DFT results

formula, space group, case, measured, method, remark, result
TaSbAs, No. 1, -, -, SOGGA, -, calculated VBM–CBM gap 0.00 eV
ZnAgRhH6, F-43m, -, -, r2SCAN, -, E_f 0.11 eV/atom
BiTaO4, No. 88, -, -, r2SCAN, without LO-TO splitting, highest Γ-point phonon frequency 808 1/cm
L1₂-ordered Pt3Ag, -, +2.4% biaxial strain in the (001) plane, unstrained Pt3Ag (Pm-3m): volume 14.83 Å³/atom (diffraction), SevenNet-l3i5 (machine-learned potential), -, atomic volume 16.3 Å3/atom